Simulation summary

Crystal & Space group & Case & Functional & Remark & Maximum zone-center phonon frequency (no LO-TO splitting) [1/cm] & measured \\
\hline
Mg2AuHf & No. 216 & - & DFT-PBEsol & without LO-TO splitting & 290 & - \\
Ga3AlZn2O8 & No. 166 & - & DFT (r2SCAN) & without LO-TO splitting & 725 & - \\
Mn2OSe & No. 156 & under an applied pressure of 1 GPa & hybrid DFT (HSE06) & without LO-TO splitting & 464 & - \\
rock-salt GaN & Fm-3m & -1% uniaxial strain along [001] & DFT (r2SCAN) & without LO-TO splitting & 313 & unstrained GaN (F-43m): highest zone-centre phonon 552 cm⁻¹ \\